At the DFT (PBEsol) level, trigonal ordered In₀.₅Ga₀.₅P (space group P3m1) (remark: without LO-TO splitting) shows a top zone-centre optical mode of 352 cm^-1. In the lab, In0.5Ga0.5P (alloy, F-43m) shows a highest zone-centre phonon of 372 cm⁻¹ (infrared transmission). According to DFT (PBE), monoclinic GaIn₅N₆ (space group Cm) (remark: without LO-TO splitting) has a top zone-centre optical mode of 568 cm^-1. According to DFT (PBE), trigonal ZnHgCdTe₃ (space group P3m1) (-3.6% biaxial strain in the (0001) plane) (remark: without LO-TO splitting) has a top zone-centre optical mode of 169 cm^-1. According to DFT (PBEsol), cubic Ga₃SbN₄ (space group P4̄3m) (remark: without LO-TO splitting) has a top zone-centre optical mode of 550 cm^-1. According to PET-MAD-S 1.6 (machine-learned potential), rhombohedral Bi₂Sr₃O₈ (space group R3̄m) (remark: without LO-TO splitting) has a top zone-centre optical mode of 720 cm^-1. According to PBE+D3(BJ), zinc-blende cadmium(II) telluride (space group F4̄3m) (remark: without LO-TO splitting) has a top zone-centre optical mode of 141 cm^-1. As measured, it has a highest zone-centre phonon of 141 cm⁻¹ (Raman scattering). At the r2SCAN meta-GGA level, MgHgZnO3 (space group P3m1) (remark: without LO-TO splitting) shows a top zone-centre optical mode of 598 cm^-1. According to r2SCAN meta-GGA, Na2CoGaO4 (space group C2/m) (remark: without LO-TO splitting) has a top zone-centre optical mode of 594 cm^-1.